Simulation summary

revPBE run on Li2GeWO6 (space group P4/m) finished: theoretical electronic band gap = 1.07 eV
WC run on AlCuCoIr (space group F-43m, No. 216) finished: ΔH_f = -0.24 eV atom⁻¹
PBEsol run on IrPtSi2 (space group P21/m), +1.5% biaxial strain in the (010) plane finished: maximum distance from Pt to its first-shell neighbors = 3.024 Å, out-of-plane strain ε_⊥ for the (010) orientation = -1.442 %
PBE run on InLiO2 (space group P-6m2, No. 187) finished: polycrystalline shear wave velocity = 3.021 km/s, elastic Debye temperature θ_D = 431.5 K
PBE run on Al6P2NAs3 (space group P31m) (remark: doubtful) finished: average high-frequency dielectric constant = 8.937, orientationally averaged refractive index in the long-wavelength limit = 2.989
MACE-MPA-0 (machine-learned potential) run on Al2SeS, sheet, +2% biaxial strain in its plane finished: minimum optical phonon frequency ω_min at the Γ point (imaginary modes negative) = 71.00 cm⁻¹
PBE run on AlAgLi2 (space group Fm-3m, No. 225) finished: DOS within ~0.2 eV of E_F = 0.311 states/eV per atom, avg. Fermi velocity v_F = 10.30 10⁵ m/s, Hill-averaged shear modulus G_H = 19.49 GPa, VRH-averaged elastic modulus E = 50.94 GPa, elastic stiffness c11 = 48.69 GPa, elastic stiffness c12 = 41.52 GPa
mBJ run on matlockite-type BaFI, +1.6% axial strain along [100] at fixed cross-section finished: m_e* = 0.54 m0
PET-OMat-S (machine-learned potential) run on V2NiO6 (space group P-1, No. 2) finished: cell volume per atom = 11.4 Å^3/atom; vs experimental value: volume = 10.88 Å³/atom (diffraction)
PBE run on Ni5IrFe2 (space group I4/mmm, No. 139), at 8 GPa finished: cell volume per atom = 11.3 Å^3/atom
r2SCAN run on Cu5W (space group P6322, No. 182), at 12 GPa finished: volume change = -5.422 %
PBE run on LiScSTe (space group Pmm2), -2% biaxial strain in the (001) plane finished: cell volume per atom = 22.2 Å^3/atom